Q: What does r²SCAN+rVV10 give for Er3NiSn2 [Pnma]?
A: The formation energy is -0.76 eV/atom.

Task: estimate the r²SCAN+rVV10 result for RbCdBi [P4/nmm].
Answer: formation energy -0.42 eV/atom

Task: estimate the r2SCAN meta-GGA result for Sc₂Ni₂Cu [Immm].
Answer: formation energy -0.41 eV/atom

Q: What does HSE06 hybrid DFT give for HgZn₂Te₃ [Cc]?
A: The formation energy is -0.50 eV/atom.

Q: What does r²SCAN+rVV10 give for defect chalcopyrite zinc aluminum telluride?
A: The formation energy is -0.55 eV/atom.

Q: What does r²SCAN+U give for Ca5Co3Si4O16 [P-1]?
A: The formation energy is -2.93 eV/atom.

Q: What does r²SCAN+rVV10 give for SbI₃Cl₈ [P1̄]?
A: The formation energy is -0.59 eV/atom.

Task: estimate the r2SCAN meta-GGA result for Be2Sn2As3P [C2].
Answer: formation energy -0.26 eV/atom

Task: estimate the r2SCAN meta-GGA result for Er₂Ni₅B₄ [C2/m].
Answer: formation energy -0.55 eV/atom

Task: estimate the HSE06 hybrid DFT result for calcium metaniobate [Pmma].
Answer: formation energy -2.90 eV/atom
Experimentally, CaNb2O6 (Pbcn) has a formation enthalpy of -2664 kJ/mol (powder, 298.15 K).

Task: estimate the r2SCAN meta-GGA result for Hf₃CuSi₃ [C2/m].
Answer: formation energy -0.77 eV/atom

Task: estimate the r2SCAN meta-GGA result for CuPS [Pnma].
Answer: formation energy -0.30 eV/atom

Q: What does r²SCAN+rVV10 give for CuBi [Pmma]?
A: The formation energy is 0.08 eV/atom.

Q: What does HSEsol give for Cd₁₆Zn₈TeSe₁₆S₇ [Pm]?
A: The formation energy is -0.77 eV/atom.

Q: What does r²SCAN+rVV10 give for Mg₂TeSe [R3m]?
A: The formation energy is -1.21 eV/atom.

Task: estimate the r2SCAN meta-GGA result for La₂Rh₆B [Fm3̄m].
Answer: formation energy -0.62 eV/atom

Task: estimate the r²SCAN0 result for Hf₇TaO₁₆ [P1].
Answer: formation energy -3.74 eV/atom

Q: What does r²SCAN+rVV10 give for CsLaMgTe3 [Cmcm]?
A: The formation energy is -1.52 eV/atom.

Q: What does r²SCAN+rVV10 give for LiSbBr4 [P2/m]?
A: The formation energy is -0.99 eV/atom.

Q: What does r²SCAN0 give for thortveitite (scandium disilicate)?
A: The formation energy is -3.54 eV/atom.

Q: What does r²SCAN+rVV10 give for Cu2MgSiTeSe3 [Pmn21]?
A: The formation energy is -0.54 eV/atom.

Q: What does r²SCAN+rVV10 give for TlSb [F-43m]?
A: The formation energy is 0.13 eV/atom.

Q: What does r2SCAN meta-GGA give for NbCoB₂ [Pnma]?
A: The formation energy is -0.60 eV/atom.

Q: What does r²SCAN+U give for Fe₄Ti₂O₉ [Cc]?
A: The formation energy is -2.27 eV/atom.

Task: estimate the r2SCAN meta-GGA result for Y₂CuSe [Cmcm].
Answer: formation energy -1.14 eV/atom

Task: estimate the r²SCAN+U+rVV10 result for FeVSbO₆ [P4₂nm].
Answer: formation energy -1.97 eV/atom

Q: What does r²SCAN+rVV10 give for Cd₂ZnS₃ [Cmc2₁]?
A: The formation energy is -0.85 eV/atom.

Q: What does r²SCAN+rVV10 give for CdI2-type magnesium iodide [P3̄m1]?
A: The formation energy is -1.22 eV/atom.
In experiments on MgI2 (P-3m1), the formation enthalpy is -366.9 kJ/mol, or -1.268 eV/atom (hexagonal, 298 K).

Task: estimate the r2SCAN meta-GGA result for WSi₃₁ [Cm].
Answer: formation energy 0.13 eV/atom

Task: estimate the r²SCAN+rVV10 result for Ba4TiSb4 [P-43n].
Answer: formation energy -1.17 eV/atom

Q: What does r²SCAN+rVV10 give for SbXe₈I₇F₅₆ [I4]?
A: The formation energy is -1.47 eV/atom.

Q: What does r²SCAN+rVV10 give for NbAl31Bi16Sb16 [C2]?
A: The formation energy is -0.07 eV/atom.